[GGA-PBE] La₂RuAlO₆ in P4/mmm: ρ = 7.063 g cm⁻³, mean nearest-neighbor separation = 2.067 Å, unit cell dimension a = 5.539 Å, c lattice constant = 3.846 Å, mean distance between the ruthenium site and the 6 closest atoms = 1.997 Å
[GGA-PBEsol] cesium hexachlorobismuthate(III) (Cs₃BiCl₆) in Fm3̄m: ρ = 3.359 g cm⁻³, mean nearest-neighbor separation = 3.034 Å, unit cell dimension a = 11.75 Å, mean distance between the bismuth site and the 6 closest atoms = 2.690 Å [measured: Cs3BiCl6 (C2/c): density = 3.64 g/cm³ (298 K)]
[GGA-PBE] BVCSn in P3m1: ρ = 5.965 g cm⁻³, mean nearest-neighbor separation = 2.020 Å, unit cell dimension a = 2.862 Å, c lattice constant = 7.551 Å, mean distance between the boron site and the 3 closest atoms = 1.654 Å
[GGA-PBE] Cu₂ScGaO₄ in P3̄m1: ρ = 5.161 g cm⁻³, mean nearest-neighbor separation = 1.911 Å, unit cell dimension a = 3.139 Å, c lattice constant = 11.53 Å, mean distance between the scandium site and the 6 closest atoms = 2.104 Å
[r2SCAN meta-GGA] WMoS₃O in Imma: ρ = 6.582 g cm⁻³, mean nearest-neighbor separation = 2.200 Å, unit cell dimension a = 6.256 Å, b = 8.322 Å, c lattice constant = 7.599 Å
[GGA-PBE] Pb4SeS3 in Pm-3m, -1.2% biaxial strain in the (001) plane: ρ = 7.637 g cm⁻³, mean nearest-neighbor separation = 2.996 Å, d_min(Se–first shell) = 2.996 Å, longest Se bond length in the first coordination shell = 3.040 Å, (001) out-of-plane strain = 0.259 %
[r2SCAN meta-GGA] Ga₅PAs₄ in R3m: ρ = 5.079 g cm⁻³, mean nearest-neighbor separation = 2.422 Å, unit cell dimension a = 3.975 Å, c lattice constant = 48.70 Å, mean distance between the gallium site and the 4 closest atoms = 2.435 Å
[GGA-PBEsol] CaZn₉Co₂ in P6/mmm: ρ = 7.129 g cm⁻³, mean nearest-neighbor separation = 2.499 Å, unit cell dimension a = 8.295 Å, c lattice constant = 2.917 Å, average distance from the Zn site to the atoms in its nearest-neighbour shell = 2.676 Å
[PBE+D3(BJ)] AuH₄BiO₄ in P2/m: ρ = 6.844 g cm⁻³, mean nearest-neighbor separation = 1.225 Å, unit cell dimension a = 4.079 Å, b = 4.300 Å, c lattice constant = 6.656 Å, interaxial angle β in the conventional cell = 99.91 °
[GGA-PBE] rocksalt vanadium mononitride in Fm3̄m: ρ = 6.189 g cm⁻³, mean nearest-neighbor separation = 2.058 Å, unit cell dimension a = 4.115 Å, mean distance between the vanadium site and the 6 closest atoms = 2.058 Å [measured: density = 6.13 g/cm³ (face-centred cubic), a = 4.139 Å (face centred cubic)]
[GGA-PBEsol] In3GaN4 in P-43m, +3.6% biaxial strain in the (110) plane: ρ = 6.475 g cm⁻³, mean nearest-neighbor separation = 2.070 Å, d_min(Ga–first shell) = 1.992 Å, longest Ga bond length in the first coordination shell = 2.028 Å, (110) out-of-plane strain = -2.353 %
[GGA-PBE] HfSi2O6 in C2/c: ρ = 4.685 g cm⁻³, mean nearest-neighbor separation = 1.674 Å, unit cell dimension a = 9.956 Å, b = 9.191 Å, c lattice constant = 5.429 Å, interaxial angle β in the conventional cell = 109.3 °
[DFT-LDA] TiPtCo₂Si₄ in Pm, at 10 GPa: ρ = 7.819 g cm⁻³, mean nearest-neighbor separation = 2.286 Å, mean distance between the cobalt site and the 12 closest atoms = 2.623 Å
[rev-vdW-DF2] Sc₂Ge₃Se₆ in R3m: ρ = 4.976 g cm⁻³, mean nearest-neighbor separation = 2.629 Å, unit cell dimension a = 3.808 Å, c lattice constant = 62.31 Å, average distance from the Se site to the atoms in its nearest-neighbour shell = 2.664 Å
[r2SCAN meta-GGA] thallium bismuth diselenide (TlBiSe₂) in R3̄m: ρ = 7.862 g cm⁻³, mean nearest-neighbor separation = 3.047 Å, unit cell dimension a = 4.277 Å, c lattice constant = 22.85 Å, mean distance between the selenium site and the 6 closest atoms = 3.125 Å [measured: a = 4.25 Å (X-ray diffraction)]
[GGA-PBEsol] Ta₆GeSi in Pm3̄, under biaxial strain of -1% in the (110) plane: ρ = 15.09 g cm⁻³, mean nearest-neighbor separation = 2.591 Å, d_min(Ge–first shell) = 2.830 Å, longest Ge bond length in the first coordination shell = 2.867 Å, (110) out-of-plane strain = 0.979 %
[GGA-PBE] zinc-blende BP in F-43m, +0.75% biaxial strain in the (001) plane: ρ = 2.915 g cm⁻³, mean nearest-neighbor separation = 1.977 Å, d_min(B–first shell) = 1.977 Å, longest B bond length in the first coordination shell = 1.977 Å, (001) out-of-plane strain = -0.323 % [measured: unstrained BP (diamond-like, F-43m): density = 2.966 g/cm³]
[GGA-PBEsol] Sc4Ga3N7 in Cm: ρ = 5.481 g cm⁻³, mean nearest-neighbor separation = 2.119 Å, unit cell dimension a = 9.758 Å, b = 4.430 Å, c lattice constant = 6.895 Å, interaxial angle β in the conventional cell = 98.06 °
[GGA-PBEsol] ZrSnO₄ in Cmmm: ρ = 6.052 g cm⁻³, mean nearest-neighbor separation = 2.080 Å, unit cell dimension a = 6.805 Å, b = 6.871 Å, c lattice constant = 3.215 Å, mean distance between the zirconium site and the 6 closest atoms = 2.092 Å
[r2SCAN meta-GGA] Zr₁₀AlGaSb₆ in P3̄1m: ρ = 7.574 g cm⁻³, mean nearest-neighbor separation = 2.864 Å, unit cell dimension a = 8.685 Å, c lattice constant = 5.839 Å, mean distance between the antimony site and the 9 closest atoms = 3.043 Å
[GGA-PBE] Ga₂AlSb₃ in Imm2: ρ = 4.888 g cm⁻³, mean nearest-neighbor separation = 2.691 Å, unit cell dimension a = 4.406 Å, b = 13.20 Å, c lattice constant = 6.212 Å, mean distance between the antimony site and the 4 closest atoms = 2.694 Å
[GGA-PBEsol] HfNbS₄ in P4̄m2: ρ = 5.899 g cm⁻³, mean nearest-neighbor separation = 2.488 Å, unit cell dimension a = 4.274 Å, c lattice constant = 6.157 Å, average distance from the S site to the atoms in its nearest-neighbour shell = 2.827 Å
[GGA-PBEsol] vacancy-ordered double perovskite cesium hexachlorohafnate: ρ = 3.960 g cm⁻³, mean nearest-neighbor separation = 2.715 Å, unit cell dimension a = 10.33 Å, mean distance between the hafnium site and the 6 closest atoms = 2.447 Å [measured: density = 3.9 g/cm³ (single crystal), a = 10.395 Å (K2PtCl6 type)]
[DFT-LDA] MoNbAl₆ in C2/m: ρ = 4.882 g cm⁻³, mean nearest-neighbor separation = 2.655 Å, unit cell dimension a = 9.181 Å, b = 3.811 Å, c lattice constant = 7.466 Å, interaxial angle β in the conventional cell = 114.0 °
[GGA-PBE] RuNi₃GeSi₃ in Pm: ρ = 6.947 g cm⁻³, mean nearest-neighbor separation = 2.343 Å, unit cell dimension a = 5.482 Å, b = 3.109 Å, c lattice constant = 6.088 Å, interaxial angle β in the conventional cell = 90.12 °
[GGA-PBEsol] SnSiS₄ in I4̄: ρ = 3.100 g cm⁻³, mean nearest-neighbor separation = 2.179 Å, unit cell dimension a = 5.668 Å, c lattice constant = 9.170 Å, mean distance between the tin site and the 4 closest atoms = 2.424 Å
[GGA-PBE] ScIn₃C₃ in P6₃/mmc: ρ = 6.403 g cm⁻³, mean nearest-neighbor separation = 2.291 Å, unit cell dimension a = 3.678 Å, c lattice constant = 18.83 Å, average distance from the In site to the atoms in its nearest-neighbour shell = 2.293 Å
[GGA-PBEsol] Al4PSb3 in Pmm2: ρ = 3.902 g cm⁻³, mean nearest-neighbor separation = 2.526 Å, unit cell dimension a = 4.234 Å, b = 8.485 Å, c lattice constant = 5.973 Å, mean distance between the aluminum site and the 4 closest atoms = 2.597 Å
[GGA-PBEsol] GdPt₄In in F4̄3m, under biaxial strain of +0.75% in the (001) plane: ρ = 16.11 g cm⁻³, mean nearest-neighbor separation = 2.810 Å, d_min(Gd–first shell) = 3.116 Å, longest Gd bond length in the first coordination shell = 3.278 Å, (001) out-of-plane strain = -0.905 %
[GGA-PBE] FeBi in Cmcm (remark: not the ground state): ρ = 10.64 g cm⁻³, mean nearest-neighbor separation = 2.756 Å, unit cell dimension a = 3.961 Å, b = 7.628 Å, c lattice constant = 5.472 Å, mean distance between the bismuth site and the 6 closest atoms = 2.781 Å
[r2SCAN meta-GGA] KI in Fm-3m: ρ = 3.091 g cm⁻³, mean nearest-neighbor separation = 3.546 Å, unit cell dimension a = 7.092 Å, mean distance between the iodine site and the 6 closest atoms = 3.546 Å [measured: density = 3.1 g/cm³, a = 7.066 Å (fcc, 298 K)]
[GGA-PBE] ZrSi₄C₄Sn in Imm2: ρ = 4.621 g cm⁻³, mean nearest-neighbor separation = 2.059 Å, unit cell dimension a = 3.075 Å, b = 17.98 Å, c lattice constant = 4.815 Å, mean distance between the zirconium site and the 2 closest atoms = 2.664 Å